Simulation summary

trigonal sulfur in P3<sub>1</sub>21, trigonal
functional: PBE+D3(BJ)
average volume per atom: 24.0 Å³ per atom
measured: S (Fddd): volume = 25.32 Å³/atom (diffraction)

hexagonal Fe<sub>3</sub>Sn in P6<sub>3</sub>/mmc, hexagonal
functional: PBEsol
unit cell dimension a: 5.352 Å
c: 4.254 Å
density ρ: 9.011 g/cm3
average distance from each atom to its closest neighbor: 2.500 Å
closest atom–atom distance: 2.440 Å
measured: a = 5.458, c = 4.361 Å (Ni3Sn type (D0_19), X-ray diffraction)